* LiF in Fm-3m: r²SCAN shear modulus 57.8 GPa, E 139 GPa, lateral contraction ratio ν 0.20, density 2.71 g/cm^3, bulk modulus 77.6 GPa, A^U 0.17; vs expt.: shear modulus = 48.8 GPa, Young's modulus = 91 GPa, Poisson's ratio = 0.225, density = 2.63 g/cm³ (given as specific gravity), bulk modulus = 67.1 GPa (NaCl structure, 298 K, adiabatic)
* Ca2Ni2Sn3 in C2/m: r²SCAN absolute value of the nuclear quadrupole coupling constant of nickel 12.6 MHz, highest zero-field quadrupole resonance frequency of the Ni nuclei 7.26 MHz
* CuMg2O3 in Immm: r²SCAN+U E above hull 66 meV/atom, density 4.74 g/cm^3
* Ti3Au2In3 in P-62m: r²SCAN mean net atomic charge of Ti from Bader analysis 1.29 e, mean net atomic charge of Au from Bader analysis -1.50 e, mean net atomic charge of In from Bader analysis -0.29 e
* SrAu2ZnSi in I-4m2: r²SCAN product of resistivity and electron mean free path along the least favourable axis 31.3 ×10⁻¹⁶ Ω m²
* Na2RaP2 in I4/mmm: r²SCAN+rVV10 EFG tensor eigenvalue Vzz for Na -0.78 ×10²¹ V/m², η of the EFG at Na 0.00, absolute value of the nuclear quadrupole coupling constant of sodium 1.95 MHz, highest zero-field quadrupole resonance frequency of the Na nuclei 0.977 MHz, EFG tensor eigenvalue Vzz for Ra 24.7 ×10²¹ V/m², η of the EFG at Ra 0.00
* ZrCu4Zn4 in I4/mmm: r²SCAN g(EF) 0.37 per eV per atom
* InTa(PO4)2(SO4) in Cc: r²SCAN energy separation between the two highest valence bands 0.00 eV
* dysprosium oxysulfide (Dy2O2S) in P-3m1: r²SCAN (remark: 4f levels left out) dE_g/dP 17.6 meV/GPa, calculated V(dE_g/dV) -2.32 eV, calculated slope of the minimum direct gap vs. ln(V/V0) -3.37 eV, bulk modulus 132 GPa
* Zr4GeSi3 in Pm: r²SCAN σ_abs/V for a small spherical nanoparticle in water at λ = 400–700 nm 14 μm²/μm³, σ_abs/V for a small spherical nanoparticle in water at λ = 700–1350 nm 5.0 μm²/μm³
* KLa(NH2)4 in C2/c: r²SCAN shifted to the HSE06 gap principal refractive index at 589 nm (50° from a) 1.66, index of refraction at 589 nm for light polarized 18° from the c-axis 1.69, refractive index along the b axis at 589 nm 1.70
* Y2Pt2Ga in C2/c: r²SCAN (remark: metallic, and in good metals electrons carry most of the heat) bulk/shear modulus ratio 2.99, longitudinal wave velocity 4.02 km s⁻¹, S-wave velocity VS 1.93 km s⁻¹, average speed of sound 2.17 km s⁻¹, Debye characteristic temperature 236 K, minimum lattice thermal conductivity 0.58 W/(m·K)